Cu2Mg2Ca, (010) film, ≈9-Å-thick layer with the outermost Mg substituted by In, indices in the ordered crystal's lattice basis; HSE06 hybrid DFT (remark: doubtful); density of states within about 0.2 eV of the Fermi level 0.576 states/eV per atom
D023 zirconium trialuminide; EAM (force field); volume 18 Å³/atom [expt.: volume 17.28 Å³/atom (diffraction)]
alpha-Sn (space group Fd-3m), Nb substituting for Sn, 3.12% Nb; DFT (PBEsol); density of states within about 0.4 eV of the Fermi level 0.263 states/eV per atom
SnGeS2Se2 (space group P222); r2SCAN+D3(BJ); formation energy -0.4 eV/atom
Ga6Te5Se, sheet; HISS; computed widest gap near the Fermi level 2.471 eV; computed gap between filled and empty levels 2.471 eV
Zr3SiO (space group Cmcm), (100) face, d_slab = 3.5 Å; DFT (PBEsol); density of states within about 0.2 eV of the Fermi level 0.643 states/eV per atom
AgBSe2 (space group P-1); r2SCAN+D3(BJ); hole mass (harmonic mean over directions) 0.542 m_e
Zr3O, (10-10) film, approx. thickness 8 Å, C instead of the outermost O; r2SCAN meta-GGA; work function 3.0 eV
SnCdAg2S2Se2 (space group P1); HSE06 hybrid DFT; computed band gap 1.1 eV
Hf3MnIr2 (space group P4/mmm), neutral Mn vacancy, 24-atom cell; TM; density of states within about 0.4 eV of the Fermi level 0.517 states/eV per atom
Ti3HfC2N2 (space group P4mm), molybdenum replacing titanium (site 1 of 3), sublattice concentration 1/12; PBEsol+DMFT; largest lasting moment of a d shell in the paramagnet 0.201 μB; largest instantaneous moment of a d shell 1.714 μB
Cd2Zn3SSe4 (space group C2), neutral Se-on-S antisite, 40-atom cell, from the pure elements; DFT-LDA (remark: doubtful: it includes the strain energy of another functional's geometry); formation energy 0.5 eV
Zn3S2Te (space group P63mc), (10-10) surface, 6.8 Å film; DFT (PBEsol); ionization potential 4.6 eV
AuRbCsCl (space group R3m), (11-20) face, d_slab = 14.4 Å; r2SCAN+D3(BJ); ionization potential 4.7 eV
InHg2Se (space group C2/m), (110) face, d_slab = 7.8 Å; HSE06 hybrid DFT; computed smallest direct gap 1.062 eV
rubidium hexafluorobismuthate (space group R-3), (11-20) face, d_slab = 3.9 Å; r2SCAN meta-GGA; mean distance to the nearest neighbour 2.095 Å; distance between the film's outermost nuclei 2.790 Å; shortest distance between two atoms 1.998 Å